1. Li2UN2 (space group P-3m1), (11-20) surface, 3.4 Å film: PBEsol+SOC total magnetic moment per atom 0.3 μB/atom
2. MnIr2Al4, (0001) film, about 13 Å thick (on the ordered crystal's own axes), with Ga for the outermost Al: r2SCAN+SOC total magnetic moment per atom 0.5 μB/atom
3. CrRh3(100) (space group I4/mmm), 3.7 Å film: TASK (remark: doubtful) total magnetic moment per atom 0.1 μB/atom
4. CoPdNi(100) (space group C2/m), 5.3 Å film: DFT (PBEsol) total magnetic moment per atom 1.0 μB/atom
5. ErTlSe2 (space group R-3m): DFT (r2SCAN) total magnetic moment per atom 0.7 μB/atom
6. cesium hexachlororuthenate(IV) (space group Fm-3m), (110)-oriented surface, 3.6 Å film: AM05 total magnetic moment per atom 0.2 μB/atom
7. Ir2Co3PtAl2 (space group Pmmm): SOGGA total magnetic moment per atom 0.6 μB/atom
8. NiPt (space group P2/m): hybrid DFT (HSE06) total magnetic moment per atom 0.7 μB/atom; vs experiment: NiPt (disordered, Fm-3m): saturation moment per atom 0.25 μB (disordered, vibrating sample magnetometer)
9. CoMnS3(100) (space group P21/m), 11.3 Å film: PBEsol+SOC total magnetic moment per atom 0.5 μB/atom
10. Fe3W (space group Pm-3m): hybrid DFT (HSE06) total magnetic moment per atom 1.0 μB/atom
11. MnCu2In (space group Fm-3m): OFR2 total magnetic moment per atom 1.0 μB/atom; vs experiment: saturation moment per atom 1 μB
12. Pt4NiAg (space group P4/mmm), (110) surface, 5.8 Å film: PBEsol+SOC (remark: doubtful) total magnetic moment per atom 0.1 μB/atom
13. double perovskite Ca2CoTeO6(010), 8.4 Å film: WC total magnetic moment per atom 0.4 μB/atom
14. BaRhCu2, (11-20) film, about 8 Å thick (on the ordered crystal's own axes), with Ni for the outermost Cu: DFT (LDA) total magnetic moment per atom 0.0 μB/atom
15. MnBiS2Cl(010) (space group Pnma), 7.7 Å film: TASK (remark: not the ground state) total magnetic moment per atom 1.0 μB/atom
16. CrSb3S8 (space group R-3m): rVV10 total magnetic moment per atom 0.1 μB/atom
17. americium phosphide(001) (space group Fm-3m), 16.8 Å film: DFT (LDA) total magnetic moment per atom 3.0 μB/atom
18. CsRbMgMnF6 (space group Pmmm): rSCAN total magnetic moment per atom 0.5 μB/atom
19. Fe3Co2Pd(110) (space group P4/mmm), 7.7 Å film: hybrid DFT (HSE06) total magnetic moment per atom 2.2 μB/atom
20. MnCoSn4, (100) film, about 10 Å thick, with Pb for the outermost Sn: hybrid DFT (HSE06) total magnetic moment per atom 0.9 μB/atom
21. Ce4N2Se3 (space group C2/c): DFT (PBEsol) total magnetic moment per atom 0.4 μB/atom
22. CoAlO4 (space group Cmmm): DFT (r2SCAN) total magnetic moment per atom 0.3 μB/atom
23. Ti2CoGa3(10-10) (space group P63/mmc), 4.3 Å film: DFT (r2SCAN) total magnetic moment per atom 0.5 μB/atom
24. Ti3Pd3Ge2Si, (10-10) film, about 11 Å thick (on the ordered crystal's own axes), with Sn for the outermost Ge: hybrid DFT (HSE06) total magnetic moment per atom 0.2 μB/atom
25. EuCd2Sb2 (space group P-3m1): MS-B86bl total magnetic moment per atom 1.4 μB/atom; vs experiment: saturation moment per atom 1.39 μB (trigonal layered, CaAl2Si2 type, single crystal, 1.8 K, SQUID magnetization)
26. Cr2Rh3Zn(101) (space group P4/mmm), 5.7 Å film: vdW-DF-C09 total magnetic moment per atom 1.0 μB/atom
27. CoCu5Al (space group R3m): r2SCAN+rVV10 total magnetic moment per atom 0.3 μB/atom
28. FeNiCu2 (space group P4mm), (110) surface, 7.1 Å film: DFT (LDA) total magnetic moment per atom 0.8 μB/atom
29. NpAsS (space group P4/nmm), (100) surface, 9.5 Å film: PBEsol+D3(BJ) total magnetic moment per atom 1.2 μB/atom
30. WRh2Co, (100) film, about 8 Å thick ({0001} on the underlying hexagonal axes), with Mo for the outermost Co: HISS total magnetic moment per atom 0.3 μB/atom
31. MnFe3Ni(11-20) (space group R3m), 8.5 Å film: DFT (r2SCAN) total magnetic moment per atom 2.5 μB/atom
32. Fe4InAl3 (space group Pmmm): MS1 (remark: doubtful: the cells may be in different spin or electronic states, so their differences needn't come from the stated change) total magnetic moment per atom 0.4 μB/atom